When In3AlAsSb3 in R3m is calculated with PET-OMat-S (machine-learned potential), the formation energy per atom is 0.0 eV/atom. We ran PET-MAD-S 1.6 (machine-learned potential) on Cd3SSe2 in Immm and found that its formation energy per atom is -0.7 eV/atom. When W2Fe21C6 in Fm-3m is calculated with PBE, the formation energy per atom is 0.0 eV/atom. When ZrSi4CGe4 in R3m is calculated with rev-vdW-DF2, the formation energy per atom is 0.2 eV/atom. We ran PBE+U on NaMn2F7 in Cmmm and found that its formation energy per atom is -2.7 eV/atom. When ScMn6GaGe5 in P-6m2 is calculated with PBE, the formation energy per atom is -0.3 eV/atom. We ran PBE on Te2MoS9 in Cmmm and found that its formation energy per atom is 0.3 eV/atom. We ran optB86b-vdW on ordered Ta0.4Nb0.6P in P-6m2 (remark: doubtful: it includes the strain energy of another functional's geometry) and found that its formation energy per atom is -1.0 eV/atom. We ran PET-OMat-S (machine-learned potential) on Ga5AlAs6 in P3m1 and found that its formation energy per atom is -0.4 eV/atom. We ran PBE on In2B3NAs4 in R3m and found that its formation energy per atom is 0.2 eV/atom. We ran PBE on Cd2HfO4 in Pbam and found that its formation energy per atom is -2.0 eV/atom. When Sr2ZrHfO6 in P4/mmm is calculated with PBE (remark: doubtful: it includes the strain energy of another functional's geometry), the formation energy per atom is -3.5 eV/atom. We ran r2SCAN on NbSiO4 in Cmmm and found that its formation energy per atom is -2.8 eV/atom. We ran MACE-MPA-0 (machine-learned potential) on Sr2HfTiO6 in P4/mmm and found that its formation energy per atom is -3.4 eV/atom. When VZr3N4 in Cmmm is calculated with LDA (remark: doubtful: it includes the strain energy of another functional's geometry), the formation energy per atom is -1.9 eV/atom. We ran PBE+D3(BJ) on ordered VS1.5Se0.5 in P-6m2 (P-6m2 configuration, 15% heteroatomic pairs) and found that its formation energy per atom is -0.9 eV/atom. We ran MACE-MPA-0 (machine-learned potential) on LiCdC12 in P6/mmm (remark: doubtful: it relaxed to a cell whose proportions differ from the given one's by over 8%) and found that its formation energy per atom is -0.1 eV/atom. When AlSb in F-43m is calculated with PBE+D4, the formation energy per atom is -0.1 eV/atom. Experimentally, AlSb (F-43m) has a formation enthalpy of -50.4 kJ/mol. We ran PET-OMat-S (machine-learned potential) on PbSnSe2 in R-3m and found that its formation energy per atom is -0.5 eV/atom. We ran MACE-MPA-0 (machine-learned potential) on Ga4NPAs2 in R3m and found that its formation energy per atom is -0.2 eV/atom. When TiNiCuCd in P4mm is calculated with AM05 (remark: doubtful: it includes the strain energy of another functional's geometry), the formation energy per atom is -0.2 eV/atom. When TlNbSn2 in P63mc is calculated with PBE, the formation energy per atom is 0.3 eV/atom. When GST124 (GeSb2Te4) in I-4m2 is calculated with PBEsol, the formation energy per atom is 0.0 eV/atom. In the lab, GeSb2Te4 (phase not stated) shows a formation enthalpy of -92 kJ/mol. We ran PBE+D3 on Zn2CdSnO4 in P4mm and found that its formation energy per atom is -1.0 eV/atom. When AuCuIn4 in I422 is calculated with MACE-MPA-0 (machine-learned potential), the formation energy per atom is -0.1 eV/atom. When Zn3O2Te in Imm2 is calculated with MACE-MPA-0 (machine-learned potential), the formation energy per atom is -1.0 eV/atom. When Hf4Co7Ge6 in Im-3m is calculated with LDA (remark: doubtful: it includes the strain energy of another functional's geometry), the formation energy per atom is -0.7 eV/atom. We ran PBE on LuScMn2O6 in P-3m1 (remark: doubtful: it includes the strain energy of another functional's geometry) and found that its formation energy per atom is -2.5 eV/atom. We ran r2SCAN on Ba2HfZrO6 in P4/mmm and found that its formation energy per atom is -3.6 eV/atom. When La2Ag4ZnPb in R-3m is calculated with LDA, the formation energy per atom is -0.3 eV/atom. When Pb4SnS3Te2 in I4mm is calculated with r2SCAN+SOC (remark: doubtful: it includes the strain energy of another functional's geometry), the formation energy per atom is -0.4 eV/atom. When Sr2FeTaO6 in P4/mmm is calculated with PBEsol (remark: doubtful), the formation energy per atom is -2.7 eV/atom.